Computed values

crystal  symmetry  system  theory  remark  result  lab value
AlBMo MAB phase  Cmcm, orthorhombic  -  DFT-PBE  doubtful: it includes the strain energy of another functional's geometry  formation energy from the elements -0.45 eV/atom  formation enthalpy -132 kJ/mol, or -0.456 eV/atom (layered orthorhombic AlBMo, ceramic, 298 K, thermal analysis and calorimetry with literature data for MoB and Al)
(001)-oriented AuIn4 surface  Ccce, orthorhombic  12.8 Å slab  PBE+D3(BJ)  -  vacuum work function 3.91 eV  -
CdS2Zn  P3m1, trigonal  neutral S vacancy (next to 3 Cd and 1 Zn), 36 atoms per supercell  DFT-PBE  -  average outward movement of the atoms coordinating the defect site -0.268 Å; largest displacement magnitude among host-lattice atoms 0.568 Å  -
TaNbCo4  F-43m  neutral Co-on-Ta antisite, 24-atom cell  DFT-PBEsol  doubtful  cell spin magnetic moment 5.753 μ_B  -
TaMo3N4  P-6m2  Nb substituting for Ta, 1 in 4  DFT-PBEsol  -  mean density of states in a window of roughly ±0.4 eV centred on E_F 0.340 states/eV per atom  -
AlAuMn2  Pmmm, orthorhombic  -  PET-OMat-S (machine-learned potential)  -  lowest optical phonon frequency at Γ (imaginary shown as negative) 119.8 cm⁻¹  -
bismuth  -  (11-20)-oriented slab, roughly 12 Å in thickness, outermost Bi sites occupied by In  DFT-PBE  -  vacuum work function 3.72 eV  -
InAl3As4  Cm  (010) surface, 8.2 Å film  DFT (r2SCAN)  doubtful: it includes the strain energy of another functional's geometry  surface formation energy 0.68 J/m2  -